With GGA-PBEsol, we obtain for ZrTaCo2 (P2_1/m) an elastic shear modulus of 44 GPa and a modulus of elasticity of 123 GPa. Calculations on the (011) SrMo5O8 surface (P2_1/c) with r²SCAN yield an ionization energy of 3.3 eV. With HSE, we obtain for double perovskite Sr2YSbO6 a calculated Eg^dir of 5.85 eV and a calculated Eg (with SOC) of 5.78 eV. With r2SCAN+rVV10, we obtain for Ni2Sb2Te5 (P-3m1) an enthalpy of formation of -0.2 eV per atom. With r2SCAN+U+rVV10, we obtain for Bi2FeO5 (P2_1) a ρ of 8.53 g/cm3 and a density of states at the Fermi level of 0.245 per eV per atom. With r2SCAN+rVV10, we obtain for TeSO (P-1) a ρ of 4.39 g/cm3, an energy above the lowest-energy combination of other phases of 86 meV atom⁻¹ and an E_coh of 3.33 eV per atom. Calculations on Ir2MoO7 (P21/c) with r2SCAN+rVV10 yield an enthalpy of formation of -1.4 eV per atom. With r²SCAN, we obtain for the (101) surface of Sr3Ca5Mn8O24 (Pm) (remark: may be polar) a surface energy of 1.4 J/m². With r²SCAN, we obtain for Re3Fe4Pd (P-6m2) a net magnetization of 0.0 μB per atom. With r2SCAN+rVV10, we obtain for Ti4Te5 (P2_1/m) an atomic volume of 24 Å^3/atom. Calculations on HfO(NO3)2 (Pbcn) with r2SCAN+rVV10 yield a net magnetization of 0.0 μB per atom. Calculations on YZr2Se (P4/nmm) (no spin) with r²SCAN yield an enthalpy of formation of -0.9 eV per atom. With r2SCAN+rVV10, we obtain for h-BN a calculated Eg^dir of 5.22 eV. Measurements on BN (hexagonal (h-BN), P63/mmc) find a smallest direct gap of 6.4 eV (film, 300 K, photocurrent spectroscopy). With r2SCAN+rVV10, we obtain for K18SbP5 (P-6m2) an atomic volume of 36 Å^3/atom. With r²SCAN, we obtain for Sr2O(SO4) (C2/m) an atomic volume of 15 Å^3/atom. Calculations on ThCo2Tl (Pmma) with r²SCAN yield an atomic volume of 20 Å^3/atom. Calculations on Hf2Si (Pnma) with r²SCAN yield an atomic volume of 19 Å^3/atom. Calculations on NiCoMnMo4B7N7SeS7Cl6 (P3) with r2SCAN+rVV10 yield a ρ of 3.69 g/cm3, an energy above the lowest-energy combination of other phases of 30 meV atom⁻¹ and an E_coh of 5.40 eV per atom. Calculations on chalcopyrite LiGaTe2 (I-42d) with r2SCAN+rVV10 yield an atomic volume of 29 Å^3/atom. With r2SCAN+rVV10, we obtain for FeAlSb (P3m1) a maximum on-site magnetic moment of 2.74 μ_B and a magnitude of the spin polarisation P at the Fermi energy of 14 %. With GGA-PBEsol, we obtain for Ti7Co3Zn2C7 (P4/mmm) (remark: the magnetic order is undecided) a net magnetization of 0.0 μB per atom. With r²SCAN, we obtain for InGa5N4 (P3m1) an atomic volume of 14 Å^3/atom. Calculations on Hf2P (P-62m) with r2SCAN+rVV10 yield a net magnetization of 0.0 μB per atom. With r²SCAN, we obtain for CaMg3Nb5 (Cm) an atomic volume of 22 Å^3/atom. Calculations on CO2 (I-42d) with HSE yield a calculated band gap of 9.9 eV. Calculations on ReIrB2 (P-6m2) (no spin) with r²SCAN yield a ρ of 15.73 g/cm3, an E_coh of 7.02 eV per atom and a density of states at the Fermi level of 0.374 per eV per atom. With r²SCAN, we obtain for GaZr3N5 (C2/m) a calculated Eg^dir of 1.08 eV. With r²SCAN, we obtain for TiV4CrGa2 (R3m) a net magnetization of 0.0 μB per atom. With r2SCAN+U, we obtain for Al2Nb6O11 (C2/m) (no spin) an enthalpy of formation of -2.7 eV per atom. With r2SCAN+rVV10, we obtain for the (116) surface of InGaSnGe2Te (Pmma) a surface energy of 0.7 J/m². Calculations on PbHg2O2 (R-3m) with r2SCANh yield a calculated band gap of 0.9 eV. With r2SCAN+U, we obtain for Fe21Ga7O40 (C2) a ρ of 5.22 g/cm3 and an energy above the lowest-energy combination of other phases of 27 meV atom⁻¹.